Simulation summary

Formula & Space group & System & Functional & Result & observed \\
\hline
Ba2CoGe2O7 & P-421m & - & r2SCAN+U & shear modulus 34 GPa; Young's modulus 89 GPa & - \\
AcTaO4 & Cmc21 & - & r2SCAN+rVV10 & formation energy -3.6 eV per atom & - \\
CdVO3 & Pnma & - & r2SCAN+rVV10 & density 5.31 g/cm³; energy above competing phases -2 meV/atom; cohesive energy 5.10 eV/atom & - \\
thortveitite (scandium disilicate) & C2/m & temperature: 300 & Boltzmann equation in PET-OMat, on a structure that the potential relaxed and DFT didn't & share of the lattice thermal conductivity that is tunnelling between modes at 300 K by the Boltzmann equation in a learned potential 5.22 %; share of the heat-carrying phonons' scattering that is by four-phonon collisions at 300 K by the Boltzmann equation in a learned potential 11.5 %; free path beyond which half of the heat is carried at 300 K by the Boltzmann equation in a learned potential 31.9 nm; lattice thermal conductivity along a at 300 K by the Boltzmann equation in a learned potential 8.15 W/(m K); lattice thermal conductivity along b at 300 K by the Boltzmann equation in a learned potential 7.69 W/(m K); lattice thermal conductivity along c at 300 K by the Boltzmann equation in a learned potential 8.74 W/(m K) & thermal conductivity 9.3 W/(m K) (polycrystal, 295 K, steady-state thermoreflectance) \\
Zn3BeS4 & R3m & - & r2SCAN with independent particles and HSE06's gap & Abbe number 22.6; spread of the onset of absorption between polarisations 0.20 eV; electronic permittivity by independent particles 5.13 & - \\
Sc3TlB & Pm-3m & - & DFT (r2SCAN) & shear modulus 61 GPa; Young's modulus 147 GPa & - \\
ordered In0.5Ga0.5As0.5P0.5 & R3m & - & hybrid DFT (HSE06) & calculated band gap 1.2 eV & - \\
ZnTi3N2 & P63/mmc & - & DFT (r2SCAN) & volume 12 Å³ per atom & - \\
Ho3CoO6 & R-3 & - & DFT (r2SCAN) & volume 13 Å³ per atom & - \\
Sn5Se6 & C2/m & - & HSE06 with spin-orbit coupling & band gap by HSE06 with spin-orbit coupling 0.00 eV; topological band gap by HSE06 0.00 eV & - \\
Cu2Ga2TeSe3 & C2 & temperature: 900, bands: hse06, carriers: holes, doping: 19 & strained cells' levels (r2SCAN, without spin-orbit coupling) & holes' deformation potential 2.1 eV & - \\
Tb5AsSe5 & C2/m & - & DFT (r2SCAN) & volume 26 Å³ per atom & - \\
Sr4SnN4 & P-1 & - & strained cells' stresses (r2SCAN+rVV10) & longitudinal modulus, as AMSET was given it 122 GPa & - \\
wurtz-kesterite Ag2ZnSiS4 & - & species: H2O O2 & DFT (r2SCAN) & energy given off on taking up H2O 1.32 eV per molecule; mass that the first step takes up as H2O 6.2 %; energy given off on taking up O2 6.60 eV per molecule; mass that the first step takes up as O2 5.5 % & - \\
Bi3SbTe6 & P21/m & - & r2SCAN+rVV10 & density 7.04 g/cm³; energy above competing phases 43 meV/atom; cohesive energy 2.71 eV/atom & - \\
Li8CoO6 & P63cm & - & r2SCAN+U, with HSE06's ε∞ & static dielectric constant 8 & - \\